Task: estimate the PBE+D3(BJ) result for SiSe2 (Ibam, no. 72) (remark: without LO-TO splitting).
Answer: ω_max(Γ) 493 1/cm
When it is measured, the highest zone-centre phonon is 515 cm⁻¹ (bulk chain structure of edge-sharing tetrahedra, Raman).